Simulation summary

Crystal, Symmetry, Case, Functional, Remark, Result, experimental value
tetragonal zinc fluoride(110) surface, -, 13.3 Å thin film, HSE06@PBE, -, VBM depth below vacuum 10.3 eV, -
Hf2VSe6, "C2/m, #12", -, PET-OMat-S (machine-learned potential), doubtful: it includes the strain energy of another functional's geometry, formation energy per atom -1.1 eV per atom, -
In2O3 (indium(III) oxide), "C2/m, #12", "(100) slab, 17.4 Å thin film", PBEsol, -, average nearest-neighbour interatomic distance 2.090 Å; geometric slab thickness excluding atomic radii 16.09 Å; separation of the closest pair of atoms 2.048 Å, -
Ga2AlAs3, "Imm2, #44", "Bi substitutional on As (Bi_As) (next to 1 Al and 3 Ga), 1-in-15 doping, with +0.75% equibiaxial strain parallel to (001)", LDA, -, theoretical largest energy gap near the Fermi level 0.580 eV; theoretical energy of the lowest unoccupied state relative to the highest occupied state 0.580 eV, -
ordered GeS0.5Se0.5, "Pmc2_1, #26", "2D form, N = 2 layers", rev-vdW-DF2, -, average nearest-neighbour interatomic distance 2.480 Å; z_max − z_min of the atomic positions 7.999 Å; average layer-to-layer distance 5.373 Å, -
Ca2Mg4AsN3, P1, "Na substituting for Ca (5-fold site), 1 in 6", RPBE, doubtful, net spin magnetisation per cell 0.333 Bohr magnetons; largest atomic spin magnetic moment 0.095 Bohr magnetons, -
PdPtCl4, "Pc, #7", "2D form, thickness 1 layer", HSE06@PBE, -, theoretical band-gap energy 2.6 eV, -
ordered Ge0.125Si0.875, "Amm2, #38", -, PBE, -, cell length a 3.899 Å; b-axis length 7.789 Å; lattice parameter c 11.01 Å, -
Bi3SbSe6, -, "neutral Se vacancy defect (Vac_Se) (site 2 of 6) in a sheet, 20-atom supercell", PBE+D4, doubtful, electron affinity (EA) 4.8 eV, -
TiRu2GeO8, "Immm, #71", -, LDA, -, theoretical band-gap energy 0.0 eV, -
α-germanium selenide, -, "2D form, N = 3 layers", PBE0@PBE, -, VBM depth below vacuum 5.2 eV, "GeSe (orthorhombic (GeS-type, Pnma)): ionisation energy = 5.47 eV (photoemission)"
InBP2, "R3m, #160", "S substitutional on P (S_P) (4-fold site), 1/14 substitution", LDA, doubtful: it includes the strain energy of another functional's geometry, substitutional energy -0.7 eV, -
Sr2ZrSnO6, "I4/m, #87", "Sc substitutional on Sr (Sc_Sr), 1/6 substitution", PBEsol, "doubtful: the cell, or its vacuum, may be too small for this result", average distance from the dopant site to its 8 nearest neighbors 2.580 Å, -
GeSb2Se4, "R3m, #160", "2D form, thickness 1 layer", rev-vdW-DF2, -, energy of cleavage 0.4 J m-2, -
Cd2SnO4 (cadmium stannate), "Pbam, #55", "(010) slab, 15.2 Å thin film", PBE+D3, -, electron affinity (EA) 5.4 eV, -
MgZnCd3O5, "Cm, #8", -, PBEsol, doubtful: the gap is so narrow that the bands may be inverted, me* 0.07 m_0, -